{"formula": "orthorhombic N2NbTa", "sg": "Pmma", "xc": "r²SCAN+SOC", "volume [Å^3/atom]": 10.6}
{"formula": "cubic CdIn4O8Zn", "sg": "F-43m", "case": "uniaxial strain ∥ [001]: -0.75%", "xc": "r2SCAN meta-GGA", "volume [Å^3/atom]": 13.4}
{"formula": "hexagonal GePt4Si", "sg": "P-6m2", "case": "external pressure of 2.5 GPa", "xc": "DFT (PBEsol)", "volume [Å^3/atom]": 14.8}
{"formula": "rhombohedral Cd3Hg2S4Se", "sg": "R3m", "xc": "revPBE+D3(BJ)", "volume [Å^3/atom]": 26.0}
{"formula": "hexagonal C3Sn", "sg": "P-6m2", "xc": "PET-OMat-S+D3(BJ) (machine-learned potential)", "volume [Å^3/atom]": 15.5}
{"formula": "tetragonal NbTa", "sg": "P4/nmm", "xc": "MACE-MPA-0 (machine-learned potential)", "volume [Å^3/atom]": 18.3}
{"formula": "rhombohedral Sb2SeTe2", "sg": "R3m", "case": "uniaxial strain ∥ [11-20]: +2%", "xc": "r²SCAN+D3(BJ)", "volume [Å^3/atom]": 30.8, "experimental value": "unstrained Sb2SeTe2 (R-3m): volume = 30.32 Å³/atom (302 K, diffraction)"}
{"formula": "orthorhombic NbSi8W3", "sg": "Immm", "xc": "DFT (PBE)", "volume [Å^3/atom]": 13.9}
{"formula": "NbMoS3Se", "sg": "P3m1", "xc": "GFN1-xTB (tight binding)", "volume [Å^3/atom]": 17.3}
{"formula": "orthorhombic Al5As6Ga", "sg": "Pmm2", "xc": "r2SCAN meta-GGA", "volume [Å^3/atom]": 22.9}
{"formula": "M'-O4TaY", "xc": "DFT-LDA", "volume [Å^3/atom]": 11.7, "experimental value": "volume = 12.22 Å³/atom (diffraction)"}
{"formula": "PbSb2O6-type SrSb2O6", "sg": "P-31m", "case": "-1% uniaxial strain along [0001]", "xc": "DFT (PBEsol)", "volume [Å^3/atom]": 14.5, "experimental value": "unstrained SrSb2O6 (P-31m): volume = 14.35 Å³/atom (294 K, diffraction)"}
{"formula": "NbWTi2O8", "sg": "Immm", "case": "+1.5% uniaxial strain along [100]", "xc": "r2SCAN meta-GGA", "volume [Å^3/atom]": 11.1}
{"formula": "TiVGe2", "sg": "Pmmm", "case": "at 1.5 GPa", "xc": "DFT (PBEsol)", "volume [Å^3/atom]": 14.6}
{"formula": "tetragonal GaN3Sc2", "sg": "I4/mmm", "xc": "DFT (PBEsol)", "volume [Å^3/atom]": 10.7}
{"formula": "trigonal Mo4SSe7", "sg": "P3m1", "case": "-0.8% isotropic strain within the (0001) plane", "xc": "PBE+D3(BJ)", "volume [Å^3/atom]": 19.2}
{"formula": "InGaAlP3", "sg": "Imm2", "xc": "PW91", "volume [Å^3/atom]": 22.7}
{"formula": "D022 TiAl3", "sg": "I4/mmm", "xc": "DFT (PBEsol)", "volume [Å^3/atom]": 15.6}
{"formula": "W4CrN5", "sg": "I4/m", "case": "at 3 GPa", "xc": "SevenNet-l3i5 (machine-learned potential)", "volume [Å^3/atom]": 9.9}
{"formula": "wurtzite AlAs", "xc": "DFT (PBE)", "volume [Å^3/atom]": 23.5, "experimental value": "AlAs (F-43m): volume = 22.67 Å³/atom (diffraction)"}
{"formula": "Sc2InAl3Mg3O12", "sg": "Cm", "xc": "SevenNet-0 (machine-learned potential)", "volume [Å^3/atom]": 11.2}
{"formula": "stannite Cu2GeHgS4", "sg": "I-42m", "case": "uniaxial strain ∥ [110]: +2.25%", "xc": "DFT (PBEsol)", "volume [Å^3/atom]": 19.6, "experimental value": "unstrained Cu2GeHgS4 (I-42m): volume = 19.84 Å³/atom (diffraction)"}
{"formula": "vacancy-ordered double perovskite Cl6Cs2Ti", "xc": "DFT (PBEsol)", "remark": "doubtful", "volume [Å^3/atom]": 29.5, "experimental value": "volume = 29.64 Å³/atom (diffraction)"}
{"formula": "cubic Ni2PbZn", "sg": "Fm-3m", "xc": "revPBE", "volume [Å^3/atom]": 15.2}